rMS-RPBEl gives Al2InC in P63/mmc, hexagonal an average DOS within approximately ±0.2 eV of the Fermi level of 0.130 states/eV per atom.
DFT-PBEsol gives ordered SnS0.75Te0.25 in C2/m, monoclinic (lattice parameters set to Ge4S3Te values) an average DOS within approximately ±0.2 eV of the Fermi level of 0.074 states/eV per atom.
LAK predicts that Sn6Si3C in I-4m2 (remark: doubtful) has an average DOS within approximately ±0.2 eV of the Fermi level of 0.179 states/eV per atom.
OFR2 gives Ti3Cu4 in I4/mmm (+1.2% biaxial strain in the (001) plane) an average DOS within approximately ±0.2 eV of the Fermi level of 0.427 states/eV per atom, a spin polarization around the Fermi energy of -5.58 % and a maximum local spin moment of 0.351 μ_B. In the lab, unstrained Ti3Cu4 (I4/mmm) shows an ordered moment of 0.17 μB (single crystal, for Ti, 5 K, single-crystal neutron diffraction).
BEEF-vdW gives In2HfC in P63/mmc an average DOS within approximately ±0.2 eV of the Fermi level of 0.881 states/eV per atom, a GH of 32.30 GPa, an E_Hill of 86.75 GPa, an elastic stiffness c11 of 133.2 GPa, an elastic stiffness c12 of 72.05 GPa and an elastic stiffness c13 of 63.67 GPa.
MS-PBEl gives Sn2LiLu in P4/nmm, tetragonal (lattice parameters set to LuZnSn2 values) an average DOS within approximately ±0.2 eV of the Fermi level of 0.498 states/eV per atom.
AM05 predicts that epsilon-Ag3Sn in Pmmn (+1.5% shear strain between [010] and [001]) has an average DOS within approximately ±0.2 eV of the Fermi level of 0.285 states/eV per atom.
LAK predicts that Pd7V in I4/mmm, tetragonal (+3% biaxial strain parallel to (110)) (remark: doubtful: the average over energy may be far from the value at the Fermi level itself, and can even change the other way) has an average DOS within approximately ±0.2 eV of the Fermi level of 0.891 states/eV per atom.
HSE12s gives Au3Pt4 in R3, rhombohedral an average DOS within approximately ±0.2 eV of the Fermi level of 0.445 states/eV per atom.
rMS-RPBEl predicts that PdCo2Mn in P3m1, trigonal has an average DOS within approximately ±0.2 eV of the Fermi level of 0.771 states/eV per atom, an average Fermi velocity of 3.096 10⁵ m/s, a spin polarization around the Fermi energy of -54.27 % and a maximum local spin moment of 3.512 μ_B.
DFT-PBEsol gives W4Nb5 in I4/mmm, tetragonal (-0.5% biaxial strain parallel to (001)) an average DOS within approximately ±0.2 eV of the Fermi level of 0.747 states/eV per atom, a strain-induced change in total energy of 1.395 meV/atom and an average in-plane normal stress (+ tensile, − compressive) of -2.058 GPa.
DFT-r2SCAN predicts that ordered Sn0.5Ge0.5Pb3 in Pmm2, orthorhombic (under 1 GPa) has an average DOS within approximately ±0.2 eV of the Fermi level of 0.239 states/eV per atom.
r2SCAN+rVV10 gives AlCuNiTi in P-3m1, trigonal (lattice parameters set to HfNiCuAl values) an average DOS within approximately ±0.2 eV of the Fermi level of 0.504 states/eV per atom.
MS2 gives SnGe in Amm2 an average DOS within approximately ±0.2 eV of the Fermi level of 0.387 states/eV per atom.
DFT-r2SCAN gives PdPtNi4Mn2 in Pmmm, orthorhombic (+1.5% biaxial strain parallel to (001)) an average DOS within approximately ±0.2 eV of the Fermi level of 0.548 states/eV per atom, a spin polarization around the Fermi energy of -31.99 %, a maximum local spin moment of 3.869 μ_B, a strain-induced change in total energy of 4.098 meV/atom and an average in-plane normal stress (+ tensile, − compressive) of 3.306 GPa.
PBEsol+SOC predicts that Cu5MnAs in P4/mmm, tetragonal (under 20 GPa) has an average DOS within approximately ±0.2 eV of the Fermi level of 0.533 states/eV per atom, a maximum local spin moment of 3.440 μ_B and a largest orbital moment magnitude on any atom of 0.008 μ_B.